| compound | symmetry | system | expt. | functional | remark | result |
|---|---|---|---|---|---|---|
| ordered AgTa0.5Nb0.5O3 | R-3 | - | - | GGA-PBEsol | - | bulk modulus B 195 GPa |
| ordered CdS0.5Te0.5 | P3m1 | biaxial ε∥ = +2%, (0001) plane | - | LDA | - | softest optical mode frequency at q = 0 (negative if unstable) 31.97 1/cm |
| WTiO4 | P-421m | - | - | GGA-PBEsol | - | lattice parameter a 4.763 angstrom; unit cell dimension c 5.727 angstrom; D_calc 7.560 g cm⁻³; mean NN distance 1.962 angstrom; minimum distance from O to its nearest neighbors 1.960 angstrom; longest O–X distance (X = first-shell neighbor) 2.086 angstrom |
| La2ScAlO6 | P-6m2 | - | - | GGA-PBE | - | calculated Eg^dir 3.297 eV |
| Li2Zn2AlSb | R3m | - | - | LDA | - | ΔHf -0.2 eV/atom |
| KPtS6I | P312 | biaxial ε∥ = -0.75%, (10-10) plane | - | GGA-PBE | - | average DOS within approximately ±0.2 eV of the Fermi level 0.819 states/eV per atom |
| WMoS2Se2 | Pm | - | WMoS2Se2 (alloy, P63/mmc): optical gap = 1.74 eV (nanostructure, UV-Vis absorbance) | PBE0@PBE | - | calculated bandgap 1.9 eV |
| CV2 | P-3m1 | - | VC0.5 (alloy, orthorhombic, Pbcn): band gap = 0 eV (a metal, no gap) | PW91 | - | calculated bandgap 0.0 eV |
| PbZnS2 | P3m1 | on the lattice of PbCdS2 | - | GGA-PBEsol | - | calculated Eg^dir 1.711 eV |
| Ta4HfNbC2N4 | P3m1 | - | - | GGA-PBEsol | - | average DOS within approximately ±0.4 eV of the Fermi level 0.460 states/eV per atom |
| K2Sn2Se5 | C2/c | at 1.5 GPa | - | r²SCAN | - | average electron effective mass 0.48 m_0 |
| Ge2Si | I-4m2 | +2% biaxial strain in the (110) plane | - | PET-MAD-S 1.6 (machine-learned potential) | without LO-TO splitting | maximum zone-center phonon frequency (no LO-TO splitting) 391 1/cm |
| CuSn3O4 | P4mm | biaxial ε∥ = -0.5%, (001) plane | - | rev-vdW-DF2 | - | average DOS within approximately ±0.2 eV of the Fermi level 0.211 states/eV per atom; elastic strain energy 0.553 meV/atom; mean in-plane stress (negative in compression) -0.969 GPa |
| IrCo2CuAl2 | P-4m2 | - | - | PET-OMat-S (machine-learned potential) | - | softest optical mode frequency at q = 0 (negative if unstable) -115.9 1/cm |
| ordered Sn0.625Ge0.375 | Cm | Cm site ordering, fraction of unlike pairs = 50% | - | r²SCAN | - | average DOS within approximately ±0.2 eV of the Fermi level 0.048 states/eV per atom; total energy minus that of the Cm configuration in which 75% of pairs are unlike 19.21 meV/atom |
| FeP | P63/mmc | - | - | r²SCAN | - | average DOS within approximately ±0.2 eV of the Fermi level 0.808 states/eV per atom; average Fermi velocity 3.437 10⁵ m/s |
| ordered Ge0.5Si0.5O2 | Cmmm | - | - | r²SCAN+D3(BJ) | - | average volume per atom 8 A^3/atom |
| CaC2-type lanthanum dicarbide | - | uniaxial strain ∥ [001]: +1.6%, transverse dimensions constant | unstrained LaC2 (I4/mmm): band gap = 0 eV (a metal, no gap) | WC | - | calculated bandgap 0.0 eV |
| FeSi-type ruthenium monosilicide | - | - | band gap = 0.26 eV (electrical transport) | HSE | - | calculated bandgap 0.7 eV |
| Ti3AlB | Pm-3m | -3.6% uniaxial strain along [110] | - | SevenNet-0 (machine-learned potential) | - | average volume per atom 15 A^3/atom |
| cubic perovskite barium zirconate | - | biaxial ε∥ = -2%, (111) plane | unstrained BaZrO3 (cubic perovskite, Pm-3m): band gap = 5.3 eV | GLLB-SC | - | calculated bandgap 6.0 eV |
| RuO2 | P42/mnm | -1.2% biaxial strain in the (001) plane | unstrained RuO2 (P42/mnm): volume = 10.46 Å³/atom (diffraction) | GGA-PBEsol | - | average volume per atom 10 A^3/atom |
| NbWO4 | Cmmm | ε_[010] = +1.6%, uniaxial | - | GGA-PBEsol | - | longest Nb–X distance (X = first-shell neighbor) 2.062 angstrom; mean transverse strain ε_trans -0.278 % |
| ordered Cd0.5Zn0.5Te | Pmm2 | biaxial ε∥ = +0.5%, (001) plane | - | bond-order (force field) | - | elastic strain energy 0.264 meV/atom; mean in-plane stress (negative in compression) 0.277 GPa |
| Mn2Fe2Co | Cm | biaxial ε∥ = +1.2%, (001) plane | - | optB88-vdW | doubtful | average DOS within approximately ±0.2 eV of the Fermi level 1.511 states/eV per atom; near-EF spin polarization -10.49 %; maximum spin magnetic moment on a single atom 1.126 Bohr magnetons |
| Hf3SnO8 | P-43m | - | - | HSE06@PBE | - | calculated Eg^dir 5.929 eV |
| ordered W0.25Mo0.75SSe | Pm | biaxial ε∥ = -2%, (001) plane | - | GFN1-xTB (tight binding) | doubtful: it relaxed to a cell whose proportions differ from the given one's by over 8% | average volume per atom 18 A^3/atom |
| NaCrP2S7 | C2 | biaxial ε∥ = +2.4%, (001) plane | - | GGA-PBE | - | longest P–X distance (X = first-shell neighbor) 2.152 angstrom; strain perpendicular to the (001) plane -1.345 % |
| Pb2SnTiO6 | Pmm2 | - | - | SevenNet-l3i5 (machine-learned potential) | - | softest optical mode frequency at q = 0 (negative if unstable) -65.28 1/cm |
| wurtzite zinc sulfide | - | input structure: wurtzite (B4) | band gap = 3.91 eV (2H, 2 K, gap at Gamma) | HSE06@PBE | - | calculated bandgap 3.4 eV |
| ordered Ga0.5Al0.5N | P3m1 | biaxial ε∥ = +1.6%, (0001) plane | - | GLLB-SC | - | hole effective mass (harmonic mean over directions) 0.595 m_0 |
| ordered Zn0.5Cd0.5SnO3 | Cm | uniaxial strain ∥ [001]: -2.25%, transverse dimensions constant | - | GGA-PBE | - | mean NN distance 2.047 angstrom; minimum distance from Cd to its nearest neighbors 2.125 angstrom; longest Cd–X distance (X = first-shell neighbor) 2.347 angstrom |